Computed values

rev-vdW-DF2 gives Sn<sub>3</sub>Ge<sub>2</sub>As<sub>2</sub>Te<sub>5</sub> (space group Cm) a volume per atom of 29.1 Å^3/atom. r2SCAN predicts that KBaSn4 (space group P-3m1) has a magnetic moment of 0.00 Bohr magnetons per atom. r2SCAN predicts that NaIrSbO<sub>6</sub> (space group P2/c) has a volume per atom of 13.3 Å^3/atom. r2SCAN gives RbAlF<sub>4</sub> (space group P4/mmm) a volumetric mass density of 3.64 g/cm^3 and an atomization energy per atom of 4.88 eV/atom. PBEsol predicts that monoclinic MoO<sub>2</sub> (space group P2<sub>1</sub>/c) has a volume per atom of 10.8 Å^3/atom. Experiment gives it a volume of 10.83 Å³/atom (diffraction). r2SCAN predicts that Co<sub>2</sub>PdInSe<sub>4</sub> (space group P-42m) has a max. atomic moment of 2.18 μB, a magnetization of 0.00 T, an absolute value of the spin polarization at E<sub>F</sub> of 0.0 % and a min(E<sub>non</sub>-FM) − E<sub>FM</sub> of -91 meV per magnetic atom. HSE06 gives Na<sub>2</sub>CdSe<sub>2</sub> (space group Cc) an E<sub>form</sub> of -1.01 eV/atom. HSE06 gives CsPbF<sub>3</sub> (space group P6<sub>3</sub>/mmc) a volume per atom of 26.1 Å^3/atom. Experiment gives CsPbF3 (Pm-3m) a volume of 21.77 Å³/atom (diffraction). r2SCAN+D4 predicts that Bi<sub>4</sub>Al<sub>3</sub>I<sub>13</sub> (space group Pm) has a volume per atom of 45.0 Å^3/atom. r2SCAN predicts that Mg(ClO4)2·4H2O (space group C2/m) has an ε<sub>∞</sub> (r2SCAN) of 2.21. r2SCAN gives LuCoC (space group P4<sub>2</sub>/mmc) an E<sub>form</sub> of -0.39 eV/atom. r2SCAN gives CuSn2As2 (space group R-3m) a volume per atom of 22.7 Å^3/atom. r2SCAN predicts that NaBC5 (space group Pm) has a volumetric mass density of 2.03 g/cm^3, an energy relative to the most stable decomposition products of 14 meV atom⁻¹ and an atomization energy per atom of 6.58 eV/atom. HSE06 gives BaBeSi2Te6 (space group P1) a computed lowest direct bandgap of 1.73 eV. PBE predicts that Ti5Ge2C3 (space group R-3m) has a volumetric mass density of 5.45 g/cm^3, an energy relative to the most stable decomposition products of -2 meV atom⁻¹, an atomization energy per atom of 6.59 eV/atom and a DOS(E<sub>F</sub>) of 0.30 per eV per atom. r2SCAN gives TlBiF4 (space group Pmn21) a volume per atom of 16.5 Å^3/atom. r2SCAN gives Na<sub>5</sub>AgAs<sub>2</sub> (space group R-3m) an E<sub>form</sub> of -0.49 eV/atom. r2SCAN predicts that Mn3Co3B2 (space group P21) has a max. atomic moment of 3.17 μB, a magnetization of 1.95 T, an absolute value of the spin polarization at E<sub>F</sub> of 46 % and a min(E<sub>non</sub>-FM) − E<sub>FM</sub> of 37 meV per magnetic atom. PBE gives CuAuF5 (space group C2/c) an E<sub>form</sub> of -1.25 eV/atom. r2SCAN+rVV10 gives Na3AuSe2 (space group R-3c) a modulus of rigidity of 13.2 GPa and an elastic modulus of 34 GPa. r2SCAN+rVV10 predicts that TlLaHf<sub>2</sub>S<sub>6</sub> (space group Pmn2<sub>1</sub>) has a modulus of rigidity of 38 GPa and an elastic modulus of 99 GPa. PBE gives Na2ZrSe3 (space group P63/mcm) an E<sub>form</sub> of -1.27 eV/atom. r2SCAN+U gives FrCo<sub>2</sub>F<sub>7</sub> (space group P4/mmm) an E<sub>form</sub> of -2.34 eV/atom. r2SCAN gives Li5EuPbSn (space group P4/mmm) a computed E<sub>gap</sub> of 0.00 eV. r2SCAN+rVV10 predicts that CoO(OH)·H2O (space group P1) has a computed E<sub>gap</sub> of 2.00 eV. r2SCAN+U gives Rb<sub>3</sub>VNF<sub>5</sub> (space group I4/m) a max. atomic moment of 1.57 μB, a magnetization of 0.00 T and a min(E<sub>non</sub>-FM) − E<sub>FM</sub> of -348 meV per magnetic atom. r2SCAN+rVV10 gives Pa<sub>3</sub>USb<sub>5</sub> (space group P6<sub>3</sub>/mcm) a magnetic moment of 0.83 Bohr magnetons per atom. r2SCAN gives Ti2Al5Si (space group P-4m2) an E<sub>form</sub> of -0.44 eV/atom. r2SCAN+rVV10 predicts that LiGa2IBr6 (space group P1) has a volumetric mass density of 3.74 g/cm^3 and an atomization energy per atom of 2.83 eV/atom. r2SCAN predicts that Y<sub>2</sub>CoAl<sub>4</sub>Si<sub>2</sub> (space group I4/mmm) has a volumetric mass density of 4.13 g/cm^3, an energy relative to the most stable decomposition products of -40 meV atom⁻¹, an atomization energy per atom of 4.71 eV/atom and a DOS(E<sub>F</sub>) of 0.22 per eV per atom. r2SCAN+U gives Cs2CrI4Br (space group I4mm) a volumetric mass density of 4.02 g/cm^3 and an energy relative to the most stable decomposition products of 56 meV atom⁻¹. r2SCAN+U gives Y3Fe2Mo2O13 (space group P1) a max. atomic moment of 3.93 μB, a magnetization of 0.05 T and a min(E<sub>non</sub>-FM) − E<sub>FM</sub> of -53 meV per magnetic atom.